DFT results

hybrid DFT (HSE06) predicts that Pt<sub>2</sub>NiSi<sub>4</sub> (11-20) in R-3m (3.8 Å slab) has a calculated electronic band gap of 0.00 eV. hybrid DFT (HSE06) predicts that SnPb<sub>5</sub>SeTe<sub>5</sub> in Pm has a calculated electronic band gap of 0.70 eV. BEEF-vdW gives Sr2AgPdNi4Au4 in C2 a calculated electronic band gap of 0.00 eV. hybrid DFT (HSE06) predicts that ordered Al<sub>0.5</sub>Ga<sub>0.5</sub>Ge<sub>2</sub>Sb in I-4 has a calculated electronic band gap of 0.54 eV. hybrid DFT (HSE06) gives Pb<sub>2</sub>CdSe<sub>3</sub> (10-10) in P-3m1 (14.6 Å slab) a calculated electronic band gap of 1.45 eV. DFT (r2SCAN) gives Sc<sub>2</sub>Pt<sub>4</sub>AlGe (010) in Amm2 (8.8 Å slab) a calculated electronic band gap of 0.00 eV. Experimentally, bulk CuSe2Cl (P21/c) has an optical gap of 1.6 eV (single crystal, 298 K, spectral reflectance). HISS+SOC gives a sheet of CuSe2Cl in P21/c (1 layer) a calculated electronic band gap of 2.15 eV. HISS gives MgAu<sub>6</sub>Zn<sub>5</sub> (001) in Immm (19.7 Å slab) a calculated electronic band gap of 0.00 eV. HISS gives Y<sub>2</sub>RhAl<sub>4</sub>Ge<sub>2</sub> (100) in I4/mmm (4.2 Å slab) a calculated electronic band gap of 0.00 eV. DFT-PBEsol gives Ru<sub>3</sub>Pd<sub>3</sub>Al<sub>2</sub>Ga<sub>4</sub> in C2/m a calculated electronic band gap of 0.00 eV. DFT (r2SCAN) predicts that CaCoGa<sub>4</sub> in Pmma has a calculated electronic band gap of 0.00 eV. hybrid DFT (HSE06) predicts that the (101) surface of HfTaAg in P4/nmm (12.8 Å film) has a calculated electronic band gap of 0.00 eV. hybrid DFT (HSE06) gives CsRb3Tl2Cl10 in Pmm2 a calculated electronic band gap of 3.46 eV. HSE06+D3 gives AgInP<sub>2</sub>Se<sub>6</sub> in P-31c a calculated electronic band gap of 1.56 eV. r2SCAN+D3(BJ) gives BaAgCuSb<sub>2</sub> (100) in P4/nmm (9.4 Å slab) a calculated electronic band gap of 0.00 eV. HISS+SOC predicts that the (100) surface of Li2BaGeO4 in I-42m (5.4 Å film) has a calculated electronic band gap of 5.00 eV. hybrid DFT (HSE06) gives the (100) surface of Ca2AsH in P4/nmm (4.4 Å film) a calculated electronic band gap of 2.63 eV. DFT (r2SCAN) gives BaCo<sub>2</sub>Ga<sub>5</sub> (100) in Immm (10.1 Å slab) a calculated electronic band gap of 0.00 eV. HSE12s predicts that Fe<sub>4</sub>Pt<sub>3</sub>Pd<sub>2</sub> (001) in C2/m (7.7 Å slab) has a calculated electronic band gap of 0.00 eV. HISS gives a (010) thin film of ordered Mg<sub>0.2</sub>Cd<sub>0.2</sub>Zn<sub>0.6</sub>Te (about 9 Å thick, orientation given in the ordered crystal's axes, with sulfur in place of the outermost tellurium) a calculated electronic band gap of 2.75 eV. HSEsol gives a (100) thin film of CaPdAuGa<sub>2</sub> (about 8 Å thick, orientation given in the ordered crystal's axes, with cadmium in place of the outermost gold) a calculated electronic band gap of 0.00 eV. WC predicts that Zr<sub>3</sub>Ga<sub>7</sub> in C2/m has a calculated electronic band gap of 0.00 eV. In the lab, TiS2 (P-3m1) shows a band gap of 1.0 eV (film, 1 layer, ARPES). r2SCAN+D3(BJ) predicts that a sheet of TiS2 in P63mc (1 layer) has a calculated electronic band gap of 0.30 eV. hybrid DFT (HSE06) gives a 2D form of MnAsS<sub>4</sub> in C2/m (2L) a calculated electronic band gap of 0.00 eV. DFT-PBEsol predicts that a (010) film of CaPb2Te3 (about 10 Å thick, with Ba for the outermost Ca) has a calculated electronic band gap of 0.98 eV. DFT (r2SCAN) predicts that Zr2TiO6 in P42/mnm has a calculated electronic band gap of 2.99 eV. r2SCAN+rVV10 predicts that MgNi<sub>4</sub>P<sub>2</sub> (11-20) in R-3m (3.8 Å slab) has a calculated electronic band gap of 0.00 eV. hybrid DFT (HSE06) predicts that the (010) surface of MgSnZn2O4 in Cm (6.7 Å film) has a calculated electronic band gap of 3.20 eV. hybrid DFT (HSE06) predicts that Ag<sub>3</sub>Zn<sub>2</sub>F<sub>8</sub> in C2/m has a calculated electronic band gap of 0.00 eV. hybrid DFT (HSE06) predicts that CsHS (101) in I4/m (18.0 Å slab) has a calculated electronic band gap of 4.16 eV. DFT-PBEsol predicts that Rh3NiPt3 in Cmcm has a calculated electronic band gap of 0.00 eV. hybrid DFT (HSE06) gives a (110) thin film of Ca<sub>4</sub>Al<sub>2</sub>N (about 8 Å thick, orientation given in the ordered crystal's axes, with strontium in place of the outermost calcium) a calculated electronic band gap of 0.00 eV.